LiAl7Si2N10 in P21 | DD-r2SCANH | excess of the least direct gap over the band gap by DD-r2SCANH: 0.17 eV
FrH in Fm-3m | r2SCAN+rVV10 | density: 5.66 g/cm³ | energy above competing phases: -63 meV/atom
Hf<sub>2</sub>ZnN in Cmcm | r2SCAN | net moment: 0.00 μB per atom
MoO3·H2O in Cmc21, no spin | r2SCAN+rVV10 | energy of formation: -1.62 eV per atom [expt.: H2MoO4 (P-1): formation enthalpy -1.5487 eV/atom (white form)]
Ru2TaSn in I4/mmm | r2SCAN | energy of formation: -0.32 eV per atom
Ba<sub>2</sub>BiSbI<sub>2</sub> in P-4m2 | PBE+D3 | volume: 37.1 Å³ per atom
ordered Hf<sub>0.5</sub>Ti<sub>0.5</sub>Os in Fm-3m | PBEsol | phonon-limited resistivity at 300 K along the best direction: 5.21 μΩ cm | ratio of the highest to the lowest resistivity by direction: 1.00 | phonon-limited resistivity at 77 K by Ziman's formula: 0.68 μΩ cm | rise of the phonon-limited resistivity with temperature at 300 K: 0.37 % per K | Drude lifetime of the electrons at 300 K: 76.8 fs | plasma energy in PBEsol: 3.49 eV
Ga2S3 in C2/c | r2SCAN+rVV10 | static permittivity: 9.0 [expt.: Ga2S3 (γ, F-43m): static permittivity 7.5 (298 K, infrared reflectivity)]
TlS in I4/mcm | PBE | calculated band gap: 0.70 eV [expt.: band gap 0.94 eV (thermal gap from electrical transport)]
KNaBe2F6 in P1 | r2SCAN+rVV10 | lowest optical vibration at Γ: 50 cm⁻¹ | highest vibration at Γ, with the longitudinal shift: 1027 cm⁻¹
LiPdIn<sub>4</sub> in Pmma | r2SCAN | energy of formation: -0.34 eV per atom
BaTc<sub>4</sub>Sb<sub>12</sub> in Im-3 | a learned potential, Reuss's bound at 300 K, on a structure that the potential relaxed and DFT didn't | Reuss bulk modulus at 300 K by a learned potential: 92.6 GPa
GdCo<sub>3</sub>B<sub>2</sub> in P6/mmm | r2SCAN (remark: the magnetic order is undecided) | size of the spin polarisation at Fermi level: 15 %
SrAu<sub>5</sub> in P6/mmm | r2SCAN+rVV10 | volume: 20.9 Å³ per atom [expt.: volume 21.10 Å³/atom (diffraction)]
K2Lu3Zn5Ge5 in P3m1 | r2SCAN | volume: 22.2 Å³ per atom
SrPtP<sub>2</sub> in Cmcm | r2SCAN | energy of formation: -1.01 eV per atom
Ba<sub>2</sub>LaGaO<sub>5</sub> in Ima2 | r2SCAN | energy of formation: -2.96 eV per atom
ε-In<sub>2</sub>S<sub>3</sub> | PBEsol, on the structure from r2SCAN+rVV10 | electronic permittivity in PBEsol: 9.55 [expt.: In2S3 (β, I41/amd): electronic permittivity 6.5 (300 K, n-type)]
Zn3WN4 in P-43m | a calculation of effective masses (r2SCAN on LDA's structure, without spin-orbit coupling) | hole mass in the lightest direction: 1.14 mₑ | hole mass in the heaviest direction: 1.14 mₑ | density-of-states mass of the holes: 2.58 mₑ | holes' distance to the next band at their edge: 1.50 eV | holes' least distance to the next band, among the states near their edge: 0.97 eV | mean mass of the heavier carrier: 1.14 mₑ
LiBiSe<sub>2</sub> in R-3m, gap: HSE06, wavelength: 589, thickness: 500 | an independent-particle absorption spectrum (r2SCAN, shifted to HSE06's gap) | calculated height of the onset of absorption above the band gap: 0.45 eV | spread of the onset of absorption between polarisations: 0.49 eV | absorption coefficient at 589 nm: 1.32 per μm | limiting solar efficiency of a film 500 nm thick: 20.7 % | refractive index at 589 nm: 4.12 | birefringence at 589 nm: 0.332
K<sub>2</sub>Ti(BO<sub>3</sub>)<sub>2</sub> in R-3m | r2SCAN | density-of-states mass of the electrons: 1.78 mₑ | electron mass in the lightest direction: 1.36 mₑ | electron mass in the heaviest direction: 3.85 mₑ | electrons' distance to the next band at their edge: 0.55 eV | density-of-states mass of the holes: 2.85 mₑ | hole mass in the lightest direction: 1.12 mₑ
NaLi4 in I4/m | PBE | energy of formation: 0.03 eV per atom
BaAlBO4 in P-6, temperature: 300 | Boltzmann equation in PET-MAD, on a structure that the potential relaxed and DFT didn't | share of the lattice thermal conductivity that is tunnelling between modes at 300 K by the Boltzmann equation in a learned potential: 5 % | share of the heat-carrying phonons' scattering that is by four-phonon collisions at 300 K by the Boltzmann equation in a learned potential: 11 % | free path beyond which half of the heat is carried at 300 K by the Boltzmann equation in a learned potential: 22.5 nm
Y<sub>2</sub>RhHg in Fm-3m, wavelength: 633, thickness: 10 | PBEsol, from the optical spectrum | plasma energy of the free electrons: 5.54 eV